First-principles data

We ran HSE06 on neutral V_Sn in SnGaMgN3 (space group Cc) (supercell of 36 atoms) (remark: doubtful) and found that its computed widest gap near the Fermi level is 1.085 eV.
When a (11-20) film of CTa2 (about 8 Å thick, with Nb for the outermost Ta) is calculated with r2SCAN, the density of states within about 0.2 eV of the Fermi level is 0.557 states/eV per atom.
When Cr_Ca in triclinic CaGe2O5 (site fraction 1/4) is calculated with r2SCAN, the substitution energy is 4.26 eV.
When the (100) surface of Ta2SnSe4 (space group Imm2) (6.8 Å film) is calculated with HSE06 (remark: doubtful: it includes the strain energy of another functional's geometry), the surface energy is 0.89 J/m².
When the (110) surface of MgTi2Mo (space group P4/mmm) (6.8 Å film) is calculated with r2SCAN, the density of states within about 0.2 eV of the Fermi level is 1.335 states/eV per atom.
When Ir substituting for S (site 2 of 3) in TiS3 (space group P21/m) (1 in 24) is calculated with LDA (remark: doubtful: the moment doesn't fit the electron count, so bands are partly filled on this k-mesh), the net spin moment of the cell is 0.621 μB and the largest spin moment on one atom is 0.252 μB.
We ran r2SCAN on the (100) surface of Ca2ZrO4 (space group Pbam) (5.7 Å film) and found that its ionization energy is 5.28 eV.
We ran PBEsol on In_Sc (site 1 of 3) in Sc5Y3S8 (space group R-3m) (site fraction 1/10) and found that its substitution energy is 3.20 eV.
When PtRhMnMg (110) (space group F-43m) (6.5 Å thick film) is calculated with HSE06, the computed band gap is 0.00 eV.
We ran PET-OMat-S (machine-learned potential) on Ge8S3SeTe4 (space group Cm) and found that its shear modulus (Hill average) is 14.68 GPa, its Young's modulus (Hill average) is 37.40 GPa and its Poisson's ratio (Hill average) is 0.274.
When CrP2 (100) (space group C2/m) (14.1 Å thick film) is calculated with LDA, the density of states within about 0.2 eV of the Fermi level is 0.429 states/eV per atom.
We ran PBEsol on In_Mo in MoMgF6 (space group R-3) (site fraction 1/4) (remark: doubtful: the average over energy may be far from the value at the Fermi level itself, and can even change the other way) and found that its density of states within about 0.4 eV of the Fermi level is 0.373 states/eV per atom.
When Bi2CaO4 (001) (space group C2/m) (18.3 Å thick film) is calculated with PBEsol, the electron affinity is 3.72 eV.
We ran PBEsol on Ru_Ir in NiIrV6 (space group Pm-3) (site fraction 1/4) and found that its density of states within about 0.4 eV of the Fermi level is 0.987 states/eV per atom.
When neutral vanadium on the Nb site in VNbTa6C4 (space group P3m1) (48-atom cell, chemical potentials of the pure elements) is calculated with HSE06 (remark: doubtful: it includes the strain energy of another functional's geometry), the formation energy is 0.44 eV.
We ran r2SCAN+D3(BJ) on HfS3 (space group P21/m) and found that its lattice constant a is 5.096 Å, its lattice constant b is 3.594 Å, its lattice constant c is 8.976 Å and its β of the conventional cell is 97.33 °. When HfS3 (P21/m) is measured, a = 5.114, b = 3.608, c = 8.974 Å (monoclinic ZrSe3-type, powder XRD, on the paper's own axes).
We ran r2SCAN on neutral In_Rh in In3Rh2La3 (space group P31m) (supercell of 24 atoms) and found that its density of states within about 0.4 eV of the Fermi level is 0.661 states/eV per atom.
We ran HSE12 on PdCoLaP2 (110) (space group P4/nmm) (8.2 Å thick film) and found that its density of states within about 0.2 eV of the Fermi level is 0.370 states/eV per atom.
When Rb6K6Pd6SiC11 (space group P31m) is calculated with PBEsol, the computed widest gap near the Fermi level is 1.043 eV and the computed gap between filled and empty levels is 1.043 eV.
When Al2Tl4Ca3 (space group C2/m) is calculated with r2SCAN+rVV10, the computed band gap is 0.00 eV.
We ran N12-SX on a slab cut parallel to the (110) plane of LiCl (approximately 12 Å thick, with Ag on the outermost Li sites) and found that its computed band gap is 3.23 eV.
We ran PBEsol+DMFT on HfV2MgO6 (space group R3) and found that its largest lasting moment of a d shell in the paramagnet is 1.939 μB and its largest instantaneous moment of a d shell is 2.143 μB.
We ran MACE-MPA-0 (machine-learned potential) on PdBaSbO6 (11-20) (space group P312) (5.3 Å thick film) and found that its surface energy is 0.81 J/m².
We ran PBEsol on Zr substituting for Ti (next to 2 Al, 12 Co and 2 Ti) in Ti2TaCo8Al (space group Pmm2) (1 in 4) and found that its substitution energy is -0.14 eV.